Au1 H5 Na2 (space group I4mm, tetragonal); GGA-PBEsol; bulk elastic modulus 21 GPa
Cs2GeCl5Br (space group I4mm), +0.8% uniaxial strain along [110]; HSE06 hybrid DFT; softest optical mode frequency at q = 0 (negative if unstable) 39.28 cm-1
Al1 As2 Ga1 (space group P3m1, trigonal), +0.5% biaxial strain in the (0001) plane; DD-RSH-CAM; computed direct band gap 1.536 eV
Al1 Ga1 Po1 S4 (space group I-4, tetragonal); r2SCAN+D3(BJ); mean electronic dielectric constant ε∞ 6.220; n∞ (orientational average) 2.494; refractive index difference ne − no -0.407
Se1 Te2 Zn3 (space group I-4m2, tetragonal); DFT-LDA (remark: without LO-TO splitting); top zone-centre optical mode 227 cm-1
PtCuAl (space group Ama2); r2SCAN+SOC; mean atomic volume 14 Å3/atom
BAl2N3 (space group Cc), +1% biaxial strain in the (100) plane; r2SCAN meta-GGA; maximum distance from N to its first-shell neighbors 1.908 Å; out-of-plane strain normal to (100) -0.330 %
Fe1 Si1 Y1 (space group P4/nmm, tetragonal); PET-OMat-S (machine-learned potential); mean atomic volume 18 Å3/atom
Mg5Hg2S6Se (space group Imm2); PET-OMat-S (machine-learned potential); bulk elastic modulus 51 GPa
Cd4 S5 Sn1 (space group I4/mmm, tetragonal), at 1 GPa; MS0; computed Eg 0.0 eV
As2 Rh2 S1 Se1 (space group P21, monoclinic); HSE06 hybrid DFT; computed Eg 1.7 eV
Al1 Hf2 N3 (space group Immm, orthorhombic); GGA-PBEsol; computed Eg 0.0 eV
AgAu2PS4 (space group I-42m); r2SCAN meta-GGA; mass per unit volume 6.462 g/cm³; mean nearest-neighbour distance 2.246 Å; a-axis length 5.690 Å; unit-cell edge length c 10.49 Å; average nearest-neighbor distance at the 4-coordinate Au site 2.495 Å
S1 Te1 Zn2 (space group R3m, rhombohedral), +3% biaxial strain in the (10-10) plane; r2SCAN meta-GGA; strain energy 14.56 meV atom⁻¹; average in-plane stress (tensile positive) 3.169 GPa
Au3 Mo1 (space group P63/mmc, hexagonal); HSE06 hybrid DFT; electronic density of states near the Fermi level (within about 0.2 eV) 0.547 states/eV per atom
rock-salt silver chloride (space group Fm-3m, cubic), +1.6% uniaxial strain along [111]; GFN1-xTB (tight binding); mean atomic volume 22 Å3/atom; vs experiment: unstrained AgCl (Fm-3m): volume = 21.33 Å³/atom (diffraction)
MgZr3 (space group Pmmn); r2SCAN meta-GGA; electronic density of states near the Fermi level (within about 0.2 eV) 0.905 states/eV per atom
Ca2 Cl3 O2 (space group C2/m, monoclinic); HSE06 hybrid DFT; electronic density of states near the Fermi level (within about 0.4 eV) 0.287 states/eV per atom
Ga1 Mn1 (space group Cmcm, orthorhombic); PET-OMat-S (machine-learned potential); softest optical mode frequency at q = 0 (negative if unstable) 50.36 cm-1
C1 Ca1 Cs1 F1 O3 (space group P-6m2, hexagonal); SevenNet-0 (machine-learned potential); formation energy per atom -2.4 eV atom⁻¹
Au2 Mg1 Sn2 Sr1 (space group P-3m1, trigonal); SevenNet-0 (machine-learned potential); formation energy per atom -0.6 eV atom⁻¹
C1 N1 Nb4 (space group Cmmm, orthorhombic); HSE06 hybrid DFT; computed Eg 0.0 eV
Sn1 Sr1 Te4 Tl2 (space group I-42m, tetragonal); r2SCAN meta-GGA; mean atomic volume 36 Å3/atom
S3 Se1 Sn2 (space group P3m1, trigonal); DFT-LDA; computed Eg 0.0 eV
W (space group Im-3m), +0.75% uniaxial strain along [110]; OFR2; electronic density of states near the Fermi level (within about 0.2 eV) 0.441 states/eV per atom; mean carrier speed at the Fermi energy 8.158 10⁵ m/s; isotropically averaged Drude plasma energy 7.537 eV; bulk resistivity × MFP, directional mean 8.481 10⁻¹⁶ Ω m²; strain energy 0.985 meV atom⁻¹; σ_uniaxial (tensile > 0) 2.817 GPa; vs experiment: W (Im-3m): product of resistivity and mean free path = 10.1 10⁻¹⁶ Ω m² (film, by Fuchs' model, Fuchs-Sondheimer fit of resistivity against thickness); unstrained W (Im-3m): plasma energy = 7 eV (infrared surface-wave interferometry)
Ga1 V1 (space group Cmcm, orthorhombic), +1.5% biaxial strain in the (001) plane; r2SCAN meta-GGA; electronic density of states near the Fermi level (within about 0.2 eV) 0.510 states/eV per atom; mean carrier speed at the Fermi energy 2.956 10⁵ m/s; strain energy 4.061 meV atom⁻¹; average in-plane stress (tensile positive) 2.976 GPa
Al3 As4 Ga1 O4 Zn4 (space group P1, triclinic); GGA-PBEsol; harmonic mean of the directional hole effective masses 0.695 m0; polycrystalline shear modulus in the Voigt-Reuss-Hill approximation 35.32 GPa; Hill Young's modulus EH 93.25 GPa; Hill-averaged Poisson ratio 0.320; aggregate compressional wave velocity VP 5.197 km s⁻¹
C5 Si4 Sn1 (space group Imm2, orthorhombic); GLLB-SC; harmonic mean of the directional hole effective masses 0.651 m0
Mg3CdO4 (space group Pmmm); r2SCAN meta-GGA; formation energy per atom -2.5 eV atom⁻¹
Ba3 C8 Sr1 (space group C2, monoclinic), +5.4% shear strain between [100] and [010]; GGA-PBEsol (remark: without LO-TO splitting); top zone-centre optical mode 1866 cm-1
Ba2SrNSb (space group P4/mmm); HSE06 hybrid DFT; computed Eg 0.3 eV
As2 Cs2 Ga2 O1 (space group C2/m, monoclinic); HSE06 hybrid DFT; formation energy per atom -0.9 eV atom⁻¹